* Aurivillius-phase strontium bismuth niobate (space group Cmc21): r²SCAN0 V/N 13.7 Å^3/atom; vs lab value: volume = 13.53 Å³/atom (diffraction)
* spinel Sn3N4 (space group Fd-3m): DFT-PBE E_form 0.26 eV/atom
* orthorhombic CsTmZnTe3 (space group Cmcm): HSE06+D3 E_form -1.27 eV/atom
* monoclinic praseodymium calcium oxyborate (space group Cm): DFT-r2SCAN (remark: of the electrons alone, at long wavelengths) Δn 0.0327
* monoclinic gallium(III) bromide (space group P21/c): DFT-r2SCAN E_form -0.94 eV/atom; vs lab value: GaBr3 (phase not stated): formation enthalpy = -92.4 kcal/mol (298 K)
* alpha-bismuth niobate: DFT-r2SCAN static dielectric constant ε0 66.3; vs lab value: static permittivity = 41 (ceramic, sintered at 920 C with ZnO-B2O3 aid, microwave frequency)
* CsCl-type LaAg (space group Pm-3m): rVV10 cell parameter a 3.846 angstrom; vs lab value: a = 3.79 Å (CsCl type)
* zinc-blende InSb (space group F-43m): revPBE K0 34 GPa; vs lab value: bulk modulus = 47.3 GPa
* triclinic iron pyroborate (space group P-1): HSEsol E_form -2.14 eV/atom
* CsCl-type zirconium cobalt: r²SCAN+D3 net magnetic moment μ 0.49 μB per atom
* orthorhombic CaZn2 (space group Imma): r²SCAN+rVV10 V/N 20.3 Å^3/atom
* orthorhombic antimony triselenide (space group Pnma): HSEsol V/N 27.1 Å^3/atom; vs lab value: volume = 26.92 Å³/atom (diffraction)